crystal	space group	case	method	remark	result	experimental value
Pb3S5Sn2	C2/m	-	PBE	-	minimum atomic pair distance r_min 2.921 angstrom	-
EuGe2-type CaSi2	-	-	LDA	-	density of electronic states g(E) within roughly 0.2 eV on either side of the Fermi level 0.198 states/eV per atom; ⟨v_F⟩ 6.400 10⁵ m/s	-
ordered ZrSi0.5Ge0.5	Pmn2_1	(100) surface plane, 5.7 Å thick layer	PBEsol	-	avg. NN distance r_NN 2.579 angstrom; film thickness (nucleus to nucleus) 4.081 angstrom; minimum atomic pair distance r_min 2.465 angstrom	-
MgSeTe4Zn4	Imm2	(100) surface plane, 4.4 Å thick layer	PET-OMat-S (machine-learned potential)	-	surface energy γ 0.20 J m-2	-
HMoV	Cm	(010) surface plane, 4.7 Å thick layer	r2SCAN	-	work function 3.86 eV	-
TaNbO5	Pmc21	-	HSE06@PBE	-	calculated energy gap 4.64 eV	-
SSeTi	P-3m1	neutral selenium vacancy defect, 24-atom host supercell, chemical potentials taken from the elemental phases	PBE+D3(BJ)	-	E_form 2.91 eV	-
HgSbSeS2	-	sheet	PBE	-	electron effective mass m* 0.33 m_e	-
SbScSeTe2	R3m	sheet, 1L nanosheet	HSE03	-	calculated energy gap 1.34 eV	-
PtW	Pmma	(001) surface plane, 15.0 Å thick layer	r2SCAN	-	density of electronic states g(E) within roughly 0.2 eV on either side of the Fermi level 0.715 states/eV per atom	-
Cd2GeO6Si	R3	-	PBEsol	-	elastic tensor component C44 36.41 GPa; maximum zone-centre vibrational frequency of the computational cell 715.4 cm^-1; Poisson's ratio ν_H in the Hill approximation 0.345; speed of sound (longitudinal, polycrystalline) 6.328 km/s; S-wave velocity of the polycrystalline material 3.079 km/s; Debye temperature from elastic constants 464.4 K	-
S5Se	C2	-	MACE-MPA-0+D3(BJ) (machine-learned potential)	doubtful: it relaxed to a cell whose proportions differ from the given one's by over 8%	ΔH_mix from the P3221 end members Se and S 17.33 meV per atom	-
ordered Sn0.25Ge0.625Si0.125	P3m1	indium-on-tin substitution (next to 1 Ge and 3 Si), with 25% indium	r2SCAN	-	a-axis length 4.127 angstrom; cell parameter along the c axis 13.77 angstrom; mean distance between the dopant and its 4 nearest neighbours 2.611 angstrom; ΔV/V (per-atom volumes) -0.114 %	-
O2Pt	P6_3mc	sheet, 5-layer stack	PBE+D3(BJ)	-	calculated E_g^dir 1.879 eV	-
MgO3Zn2	Cmc2_1	neutral zinc vacancy defect (site 1 of 2), 24 atoms per supercell	PBE	-	total magnetic moment per cell 1.999 μ_B; maximum local spin moment 0.370 μ_B	-
As2GeZn	-	(110) film, roughly 8 Å in thickness, outermost As sites occupied by Bi	HSE06	-	conduction band minimum below the vacuum level 4.03 eV	-
CdCl2	R-3m	sheet, 3-layer stack	HSE06@PBE	-	conduction band minimum below the vacuum level 3.90 eV	-
HfSSe	P2/m	sheet, 2-layer stack	PBE0@PBE	-	calculated energy gap 1.96 eV	-
Na2MgSn	P63/mmc	neutral Mg vacancy, under +1.5% of biaxial strain in the (0001) plane, 32-atom cell	PBEsol	doubtful	total magnetic moment per cell 0.090 μ_B	-
Co3Ni2Si10	R-3m	-	optB88-vdW	-	density of electronic states g(E) within roughly 0.4 eV on either side of the Fermi level 0.240 states/eV per atom	-
eta2-AlCu	-	(100) surface plane, 6.0 Å thick layer	r2SCAN	-	density of electronic states g(E) within roughly 0.2 eV on either side of the Fermi level 0.401 states/eV per atom	-
MoSeTe	Pm	-	PBE+D3(BJ)	-	a-axis length 6.077 angstrom; b lattice parameter 3.351 angstrom; cell parameter along the c axis 13.15 angstrom; mass density 7.517 g cm⁻³; avg. NN distance r_NN 2.617 angstrom; angle β between the conventional lattice vectors a and c 93.60 deg	-
Rb2GeS3	C2/m	Br substituting for S (site 1 of 3), 5.56% Br	PBEsol	-	total magnetic moment per cell 1 μ_B; maximum local spin moment 0.161 μ_B	-
HfZrO4	Pc	N substituting for O (site 4 of 4), 1 in 16	PBEsol	-	substitutional energy 5.50 eV	-
La2Ni2In	P4/mbm	neutral Ni-on-In antisite, 30-atom cell	PBEsol	-	mean outward displacement of first-shell atoms from the defect site -0.065 angstrom; largest host-atom relaxation distance 0.180 angstrom	-
Al2BCTi4	P-3m1	oxygen-on-carbon substitution, sublattice concentration 1/4	MACE-MPA-0 (machine-learned potential)	-	substitutional energy -3.33 eV	-
As3Ga2In	I-4m2	-	PBEsol	-	calculated energy gap 0.00 eV	-
alpha-Al2S3	P6_1	neutral sulfur vacancy defect (site 2 of 3), Al-rich limit, 30-atom supercell	r2SCAN	doubtful: it includes the strain energy of another functional's geometry	E_form 1.22 eV	-
Cd4SSe5Zn2	P3m1	gold-on-zinc substitution (site 2 of 2), sublattice concentration 1/6	MACE-MPA-0 (machine-learned potential)	-	substitutional energy 1.67 eV	-
Br2IP3Zn6	P31m	-	r2SCAN	doubtful	hole eff. mass (directional harmonic avg.) 0.284 m_e	-
C3Ge2Si3	Cmm2	-	PBE	-	calculated energy gap 0.00 eV	-
sinoite (N2OSi2)	-	-	PBE	-	a-axis length 8.963 angstrom; b lattice parameter 5.549 angstrom; cell parameter along the c axis 4.897 angstrom	a = 8.872, b = 5.492, c = 4.849 Å (diffraction, on the paper's own axes)